crystal & space group & system & method & remark & result & lab value \\
\hline
BiIn$_{2}$Au$_{8}$ & P$\bar{1}$ & -0.8% biaxial strain in the (100) plane & DFT-r2SCAN & - & DOS within ~0.4 eV of E$_{F}$ 0.306 states/eV per atom & - \\
Pd$_{2}$RuW$_{2}$Si$_{4}$ & P3m1 & - & DFT-r2SCAN & - & theoretical energy gap 0.00 eV & - \\
FeSi$_{5}$ & I4/mcm & -3% biaxial strain in the (001) plane & DFT-r2SCAN & - & lattice parameter along the a axis 5.641 angstrom; c 9.299 angstrom; density 4.406 g/cm^3; mean nearest-neighbour (NN) spacing 2.337 angstrom; min. Si–1NN distance 2.325 angstrom; longest Si bond length in the first coordination shell 2.682 angstrom & - \\
HfGeO$_{4}$ & Cm & - & PBEsol+U & - & electron effective mass 0.51 m₀ & - \\
InLa$_{3}$Te$_{6}$ & R3m & - & r2SCAN+rVV10 & doubtful: it includes the strain energy of another functional's geometry & E$_{form}$ -1.36 eV/atom & - \\
MgGeAs$_{2}$ & I$\bar{4}$2d & +2.4% biaxial strain in the (100) plane & DFT (LDA) & - & directional harmonic mean hole mass ⟨1/m$_{h}$*⟩⁻¹ 0.113 m₀ & - \\
beta-Ga$_{2}$Se$_{3}$ & Cc & - & SevenNet-0 (machine-learned potential) & - & volume 26.0 Å^3/atom & volume = 24.56 Å³/atom (diffraction) \\
AlIrZr & P$\bar{6}$2m & on the lattice of ZrIrSn & DFT-HSE06 & - & theoretical energy gap 0.00 eV & - \\
lithium aluminum selenide & Aem2 & - & TASK & - & theoretical energy gap 3.17 eV & LiAlSe2 (Pna21): band gap = 3.6 eV (powder, optical band gap) \\
LuTeF & Cmcm & - & vdW-DF & - & electron effective mass 1.71 m₀ & - \\
CuCsC$_{2}$ & P4/mmm & on the lattice of RbCuC2 & MGGAC & - & electron effective mass 0.44 m₀ & - \\
Sr2TaZrO6 & R-3 & - & MACE-MPA-0 (machine-learned potential) & without LO-TO splitting & ω$_{max}$(Γ) 663 cm⁻¹ & - \\